crystal & symmetry & system & experiment & functional & remark & result \\
\hline
Ga2LaRu2 & I4/mmm, No. 139 & - & - & WC & - & calculated band gap 0.00 eV \\
TiSnPtS6 & R3 & +2.4% biaxial strain in the (0001) plane & - & vdW-DF-C09 & - & volume 20.4 Å³ per atom \\
ordered In0.8Al0.2As & R3m, No. 160 & - & - & PET-OMAD-S (machine-learned potential) & - & formation energy -0.23 eV per atom \\
Co2ZnSn & Fm-3m & +2.4% biaxial strain in the (110) plane & - & DFT (r2SCAN) & - & lowest optical phonon at the zone centre (negative if imaginary) 151.7 cm⁻¹ \\
AsGaSiTe & P3m1, No. 156 & - & - & rev-vdW-DF2 & - & bulk modulus 31 GPa \\
Rh2TaW3 & Fmm2, No. 42 & - & - & DFT-PBEsol & - & lowest optical phonon at the zone centre (negative if imaginary) -45.22 cm⁻¹ \\
BaCl4 & P-1 & - & - & DFT (r2SCAN) & - & static dielectric constant 9.6 \\
Ta2VC3 & P-3m1 & - & - & mBEEF & - & density of states within about 0.2 eV of the Fermi level 0.381 states/eV per atom \\
Ca6O2Se3 & C2/m, No. 12 & - & - & hybrid DFT (HSE06) & - & calculated band gap 0.68 eV \\
Al2In3P2Sb3 & R3m, No. 160 & +1.5% equibiaxial strain in (0001) & - & PBEsol0 & - & volume 28.6 Å³ per atom \\
KLaS2 & P63/mmc, No. 194 & - & - & DFT-PBEsol & - & bulk modulus 40 GPa \\
Ag2Cs2KP2Rb & Pm, No. 6 & - & - & DFT (r2SCAN) & - & static dielectric constant 11.2 \\
PtSi2Zr2 & P4/mbm, No. 127 & - & - & DFT (r2SCAN) & - & formation energy -1.08 eV per atom \\
GeMg2O4 & Imma, No. 74 & [001] axis strained uniaxially by +2% & unstrained GeMg2O4 (Fd-3m): volume = 10.01 Å³/atom (diffraction) & GAM & - & volume 10.7 Å³ per atom \\
tetragonal O2Zr & - & - & - & DFT (r2SCAN) & - & highest zone-centre vibration of the computed cell 702.5 cm⁻¹ \\
Cd4SSe4Zn & Imm2, No. 44 & - & - & DFT (r2SCAN) & - & volume 26.8 Å³ per atom \\
CdMg2Se5Zn2 & R3m, No. 160 & - & - & vdW-DF-cx & - & hole mass (harmonic mean over directions) 0.400 m_e \\
AuInPd2 & P4/mmm, No. 123 & - & - & SCAN+rVV10 & - & volume 16.2 Å³ per atom \\
Al3Cu2Tb & P6/mmm, No. 191 & - & - & optB86b-vdW+U+SOC & - & net magnetic moment 1.01 μB per atom \\
LaYP2 & P4/mmm & - & - & DFT-PBEsol & without LO-TO splitting & highest zone-center phonon frequency 278 cm⁻¹ \\
CrTa2V3 & R-3m, No. 166 & - & - & MACE-MPA-0 (machine-learned potential) & - & formation energy -0.16 eV per atom \\
GaSiTi & Cmcm, No. 63 & -2.4% equibiaxial strain in (001) & - & DFT (LDA) & - & density of states within about 0.2 eV of the Fermi level 0.490 states/eV per atom; energy relative to the unstrained cell 13.48 meV/atom; mean in-plane stress, positive in tension -6.712 GPa \\
AlMn & Pm-3m, No. 221 & -0.8% equibiaxial strain in (110) & - & hybrid DFT (HSE06) & without LO-TO splitting & highest zone-center phonon frequency 294 cm⁻¹ \\
Ag3NbSe3Te & R3m & - & - & DFT-PBEsol & - & hole mass (harmonic mean over directions) 0.532 m_e; shear modulus (Hill average) 12.51 GPa; Young's modulus (Hill average) 32.27 GPa; elastic constant C11 44.15 GPa; elastic constant C12 17.04 GPa \\
HfSTe & R-3m, No. 166 & - & - & HSE06+D3(BJ) & - & volume 25.0 Å³ per atom \\
NSnY2 & R-3m, No. 166 & - & - & DFT-PBEsol & without LO-TO splitting & highest zone-center phonon frequency 406 cm⁻¹ \\
As3Cd3SSc3Se2 & Cm, No. 8 & - & - & evGW@r2SCAN & - & calculated band gap 2.56 eV \\
Br5Rb2STa & I4mm, No. 107 & - & - & PET-OMat-S+D3(BJ) (machine-learned potential) & - & shear modulus (Hill average) 7.54 GPa; Young's modulus (Hill average) 19.33 GPa; elastic constant C11 30.69 GPa; elastic constant C12 5.48 GPa; elastic constant C13 10.21 GPa; elastic constant C33 20.24 GPa \\
C2Mg & C2/m, No. 12 & - & C2Mg (tetragonal, P42/mnm): density = 2.07 g/cm³ & DFT-PBEsol & - & density 2.254 g/cm³; mean distance to the nearest neighbour 1.575 Å; lattice constant a 6.538 Å; lattice constant b 3.404 Å; lattice constant c 6.640 Å; β of the conventional cell 105.5 ° \\
B2 AlNi & Pm-3m, No. 221 & [001], [110] shear strain component = +2.25% & - & PET-OMAD-S (machine-learned potential) & - & energy relative to the unstrained cell 2.073 meV/atom; shear stress 2.535 GPa \\
BaSrMg2 & P4/mmm & - & - & DFT-PBEsol & - & volume 37.1 Å³ per atom \\
HfRuVSi2 & I-4m2 & - & - & MACE-MPA-0 (machine-learned potential) & - & formation energy -0.60 eV per atom \\